Simulation summary

Task: estimate the PBEsol+D3 result for the cubic Cs$_2$NaAlF$_6$ (110) surface in Fm$\bar{3}$m, cubic (9.1 Å thin film).
Answer: computed direct gap E$_g$,dir 5.532 eV

Q: What does PBEsol give for the (001) surface of SrTcO3 in C2/m (8.2 Å film) (remark: doubtful: the gap is so narrow that the bands may be crossed or inverted)?
A: The computed direct gap E$_g$,dir is 0.133 eV.

Task: estimate the HSE12s result for the monoclinic Cd2 Pb1 Se1 Te2 (010) surface in Cm, monoclinic (9.0 Å thin film).
Answer: computed direct gap E$_g$,dir 2.079 eV

Task: estimate the HSE03 result for the anti-PbCl2-type Cs$_2$S (001) surface (15.4 Å thin film).
Answer: computed direct gap E$_g$,dir 2.093 eV

Q: What does HSE06 give for the tetragonal I1 O4 Tl1 (001) surface in I4$_1$/a, tetragonal (12.6 Å thin film)?
A: The computed direct gap E$_g$,dir is 3.903 eV.

Q: What does r2SCAN give for the (001) surface of PbPo in Fm-3m (13.1 Å film)?
A: The computed direct gap E$_g$,dir is 1.064 eV.

Task: estimate the PBEsol result for orthorhombic Au2 I4 Rb1 Tl1 in I222, orthorhombic.
Answer: computed direct gap E$_g$,dir 2.454 eV

Q: What does PBEsol give for the orthorhombic Ag2 Cd1 S2 Se2 Si1 (110) surface in Fmm2, orthorhombic (14.1 Å thin film)?
A: The computed direct gap E$_g$,dir is 0.920 eV.

Q: What does LDA give for the monoclinic Ge2 Sb2 Se1 Te4 (010) surface in Cm, monoclinic (5.9 Å thin film)?
A: The computed direct gap E$_g$,dir is 1.008 eV.
In experiments on Ge2 Sb2 Se1 Te4 (alloy, R-3m), the band gap is 0.59 eV (film, FTIR reflectance and ellipsometry).

Q: What does HSE06 give for a free-standing 2D crystal of monoclinic ordered GeS$_{0.375}$Se$_{0.375}$Te$_{0.25}$ in Cm, monoclinic (thickness of 2 layers)?
A: The computed direct gap E$_g$,dir is 1.472 eV.

Q: What does HSE06 give for cubic Au1 P1 Sr1 in P2$_1$3, cubic?
A: The computed direct gap E$_g$,dir is 1.492 eV.

Q: What does r2SCAN+rVV10+SOC give for the rhombohedral Cs1 S2 Sc1 (11$\bar{2}$0) surface in R3m, rhombohedral (5.7 Å thin film)?
A: The computed direct gap E$_g$,dir is 1.940 eV.

Q: What does rMS-RPBEl give for the hexagonal As2 Pd1 Y2 (11$\bar{2}$0) surface in P6$_3$mc, hexagonal (4.2 Å thin film)?
A: The computed direct gap E$_g$,dir is 0.645 eV.

Q: What does HSE12s give for the rhombohedral In4 P4 S1 Zn1 (11$\bar{2}$0) surface in R3m, rhombohedral (4.1 Å thin film)?
A: The computed direct gap E$_g$,dir is 2.519 eV.

Q: What does HSE06 give for the monoclinic O3 P1 Tl1 (001) surface in P2$_1$/c, monoclinic (12.1 Å thin film)?
A: The computed direct gap E$_g$,dir is 5.254 eV.

Task: estimate the HSE06 result for the monoclinic Lu1 Nb1 O4 (110) surface in C2/m, monoclinic (11.3 Å thin film).
Answer: computed direct gap E$_g$,dir 5.464 eV